Simulation summary

When Mn$_{2}$SiB$_{2}$ (P6$_{3}$/mmc, no. 194) is calculated with r²SCAN, the V/N is 10 Å³ per atom. When LuNi4Sn (F-43m) is calculated with PBEsol+DMFT at 600 K with a fixed double counting, the proportion of states on the magnetic ions at the poorer edge of the DMFT band gap, defined as 0 if the gap is absent or set by a broad band is 0.0 %. When KAsO2 (Pbcm) is calculated with HSE, the computed VBM–CBM gap is 5.1 eV. When CaIBr (F-43m) is calculated with r2SCAN+rVV10, the V/N is 38 Å³ per atom. We ran r²SCAN on ZrCdAs$_{2}$ (P$\bar{4}$m2, no. 115) and found that its crystallographic density D$_{x}$ is 5.17 g/cc and its atomization energy per atom is 3.60 eV/atom. We ran HSE on KBi$_{2}$O$_{4}$ (R32, no. 155) and found that its computed smallest direct band-gap energy E$_{g}$,dir is 2.14 eV. We ran r2SCAN+U, with Eu²⁺ and U = 5 eV on Sr3EuO4 (Pm-3m) and found that its lowest-lying empty 4f level position calculated with r2SCAN + Hubbard U is 12.5 eV and its position of the highest occupied 4f level (r2SCAN+U) is 1.9 eV. We ran HSE on K2Mg(CO3)2 (R-3m) and found that its formation enthalpy is -2.0 eV/atom. When MgNiRuB$_{2}$ (F222, no. 22) is calculated with GGA-PBE, the formation enthalpy is -0.2 eV/atom. We ran r²SCAN on CsAg$_{2}$F$_{7}$ (C2/c, no. 15) (species: F2) and found that its average energy required to remove all F$_{2}$ is 4.66 eV per molecule and its theoretical weight loss on complete F$_{2}$ release is 27.6 %. When GaGe$_{2}$ (P4$_{2}$/ncm, no. 138) is calculated with r²SCAN, the magnetic moment is 0.0 μ_B/atom. When TlBiOF$_{2}$ (Pnma, no. 62) is calculated with HSE, the computed VBM–CBM gap is 3.9 eV. When RbVWCl$_{6}$ (P3m1, no. 156) is calculated with r2SCAN+U, the maximum local magnetic moment is 2.42 Bohr magnetons, the magnetic polarization J is 0.00 T and the min(E$_{non}$-FM) − E$_{FM}$ is -159 meV per magnetic atom. We ran DFT-LDA on Lu$_{3}$InO$_{6}$ (R$\bar{3}$, no. 148) and found that its crystallographic density D$_{x}$ is 9.25 g/cc. When Pd2Pb13Bi2 (I4/mmm) is calculated with r²SCAN, the magnetic moment is 0.0 μ_B/atom. When Li$_{2}$ZnTiO$_{4}$ (P4/nmm, no. 129) is calculated with r²SCAN, the V/N is 9 Å³ per atom. When ZnPdO$_{3}$ (R3c, no. 161) is calculated with vdW-DF-cx, the crystallographic density D$_{x}$ is 6.99 g/cc and the energy relative to the most stable decomposition products is 50 meV/atom. When LiMnNiSi (F-43m) is calculated with GGA-PBE, the maximum local magnetic moment is 3.41 Bohr magnetons, the magnetic polarization J is 0.99 T, the unsigned degree of spin polarisation at E$_{F}$ is 100 % and the min(E$_{non}$-FM) − E$_{FM}$ is 214 meV per magnetic atom. We ran r²SCAN on CsCdAlSe3 (C2221) and found that its V/N is 33 Å³ per atom. When marcasite-type RuTe$_{2}$ is calculated with r²SCAN, the V/N is 23 Å³ per atom. Experimentally, RuTe2 (Pnnm) has a volume of 22.66 Å³/atom (diffraction). When LaCuGa$_{3}$ (I4mm, no. 107) is calculated with r²SCAN, the crystallographic density D$_{x}$ is 7.18 g/cc, the energy relative to the most stable decomposition products is -44 meV/atom, the atomization energy per atom is 3.88 eV/atom and the N(E$_{F}$) is 0.30 per eV per atom. We ran GGA-PBE on Ta$_{2}$NiAl$_{3}$ (P6$_{3}$/mmc, no. 194) and found that its magnetic moment is 0.0 μ_B/atom. We ran HSE on MgBeSe2 (I-42d) and found that its formation enthalpy is -1.1 eV/atom. When GdOsB2 (Pnma) is calculated with r²SCAN, the magnetic moment is 1.7 μ_B/atom. We ran GGA-PBE on Lu$_{2}$VRe$_{2}$Si$_{4}$ (P2$_{1}$/c, no. 14) and found that its magnetic moment is 0.0 μ_B/atom. We ran r²SCAN on K3SbO4 (I-42m) and found that its magnetic moment is 0.0 μ_B/atom. When LiCrTcO4 (P4122) is calculated with r2SCAN+U, the V/N is 11 Å³ per atom. When CsNaSe (P4/nmm, no. 129) is calculated with HSE, the computed smallest direct band-gap energy E$_{g}$,dir is 3.23 eV. When Li$_{4}$Mn$_{2}$AgAs$_{3}$ (Imm2, no. 44) is calculated with r²SCAN, the formation enthalpy is -0.6 eV/atom. When ZrTiSi (I4/mmm, no. 139) is calculated with r²SCAN, the crystallographic density D$_{x}$ is 5.22 g/cc, the energy relative to the most stable decomposition products is 14 meV/atom and the N(E$_{F}$) is 0.50 per eV per atom. When FeTaO4 (P2/c) is calculated with r2SCAN+U, the V/N is 11 Å³ per atom. When LaGdNi2 (Amm2) is calculated with r²SCAN, the maximum local magnetic moment is 7.12 Bohr magnetons, the magnetic polarization J is 1.01 T, the unsigned degree of spin polarisation at E$_{F}$ is 5 % and the min(E$_{non}$-FM) − E$_{FM}$ is 3 meV per magnetic atom.